Computed values

AlO3Sc in C2/m, monoclinic, (001)-plane biaxial strain: +0.8% by PBE → elastic strain energy 1.493 meV/atom, mean biaxial stress (tension positive) 2.573 GPa
ClCu3S3Te in R3m, rhombohedral, (0001)-plane biaxial strain: +1% by PBEsol → elastic strain energy 1.144 meV/atom, mean biaxial stress (tension positive) 1.035 GPa
orthorhombic GeMgN2 in Pna21, orthorhombic by PBEsol → calculated direct gap Eg,dir 2.605 eV; vs measured: GeMgN2 (Pna21): band gap = 4.28 eV (film, optical transmittance)
Ge2Si in I-4m2, tetragonal, (110)-plane biaxial strain: +2% by PBEsol → elastic strain energy 7.413 meV/atom, mean biaxial stress (tension positive) 2.655 GPa
Ag3Al4La2Pd3 in Amm2, orthorhombic by r2SCAN → cell volume per atom 19 Å³ per atom
ordered Ge0.5Si2.5N4 in Pm, monoclinic, (001)-plane biaxial strain: -3% by HSE06@PBE → calculated direct gap Eg,dir 5.846 eV
α-cristobalite SiO2 in P41212 by LDA → orientationally averaged effective hole mass (harmonic average) 1.947 mₑ
ScTeCl, sheet, +2.4% uniaxial strain in its plane, at right angles to a shortest lattice vector by r2SCAN (remark: without LO-TO splitting) → ω_max(Γ) 451 cm⁻¹
HfSnZr2O6Te2 in Fmm2 by PBEsol → cell volume per atom 19 Å³ per atom
AlGaN6Sc4 in C2, monoclinic by HSE03 → calculated direct gap Eg,dir 2.489 eV
K2O4W in C2/m, monoclinic by PET-OMAD-S (machine-learned potential) (remark: without LO-TO splitting) → ω_max(Γ) 916 cm⁻¹; vs measured: highest zone-centre phonon = 927 cm⁻¹ (powder, Raman spectroscopy)
rhombohedral Bi2Se3, at 6 gigapascals by PBE+D3(BJ) → lattice parameter a 4.022 Å, c-axis lattice parameter 27.11 Å, mass density 8.589 g/cm^3, avg. NN distance rNN 2.849 Å, minimum first-shell distance around Se 2.815 Å, longest Se bond length in the first coordination shell 2.987 Å; vs measured: Bi2Se3 (tetradymite, R-3m) at ambient pressure: density = 7.51 g/cm³; Bi2Se3 (tetradymite-type, R-3m) at ambient pressure: a = 4.136, c = 28.615 Å